HSE06@PBE gives MgZnO2 [P3m1, trigonal] (uniaxial [0001] strain of +1.5%) a calculated band gap of 3.54 eV. In experiments on Mg0.5Zn0.5O (alloy), the band gap is 4.5 eV (film).
WC gives HfZrN2 [P4/mmm, tetragonal] ((001)-plane biaxial strain: -2%) a calculated band gap of 0.00 eV.
GGA-PBEsol gives FeSi [P213, cubic] (cell parameters taken from RuSi) a calculated band gap of 0.00 eV. Experiment gives unstrained FeSi (ε, B20, P213) a band gap of 0.06 eV.
optB88-vdW gives BeZnO2 [Pmn21, orthorhombic] ((001)-plane biaxial strain: -3%) a calculated band gap of 2.50 eV.
r²SCAN predicts that ZnS [P3m1, trigonal] has a calculated band gap of 2.73 eV. Experiment gives ZnS (phase not stated) a band gap of 3.54 eV (298 K).
HSE06@PBE gives Na4Br3Cl [Pm-3m] a calculated band gap of 5.56 eV.
optB88-vdW predicts that SiGe [Cm, monoclinic] has a calculated band gap of 0.00 eV. Experiment gives Si0.5Ge0.5 (alloy, amorphous) an optical gap of 1.45 eV (film, hydrogenated a-Si,Ge:H, about 50 at.% Ge, glow discharge, Tauc plot).
GGA-PBE predicts that Pb5STe4 [I4/mmm, tetragonal] (shear strain of +1.12% between the [001] and [100] directions) has a calculated band gap of 0.45 eV.
GGA-PBEsol gives ThCr2Si2-type LaCo2P2 ((110)-plane biaxial strain: +1%) a calculated band gap of 0.00 eV. Measurements on unstrained LaCo2P2 (I4/mmm) find a band gap of 0 eV (a metal, no gap).
PW91 predicts that B20 NiSi [P213, cubic] has a calculated band gap of 0.00 eV. As measured, NiSi (Pnma) has a band gap of 0 eV (a metal, no gap).
GGA-PBE predicts that Sc3GaN4 [P4/mmm] (on the lattice of Sc3InN4) has a calculated band gap of 0.35 eV.
GGA-PBE predicts that TiScO3 [P3m1, trigonal] (5 GPa) has a calculated band gap of 0.00 eV.
GGA-PBE predicts that Ba2ScTaO6 [P4/mmm, tetragonal] has a calculated band gap of 1.05 eV. Measurements on Ba2ScTaO6 (Fm-3m) find a band gap of 4.66 eV (powder, diffuse reflectance).
HSEsol predicts that HfWTi2O8 [Cmmm, orthorhombic] (uniaxial [100] strain of -3%) has a calculated band gap of 0.00 eV.
GGA-PBEsol gives HfSi3O8 [P2/m, monoclinic] a calculated band gap of 1.76 eV.
r²SCAN gives InTaCSn [P3m1] (at 0.5 GPa) a calculated band gap of 0.00 eV.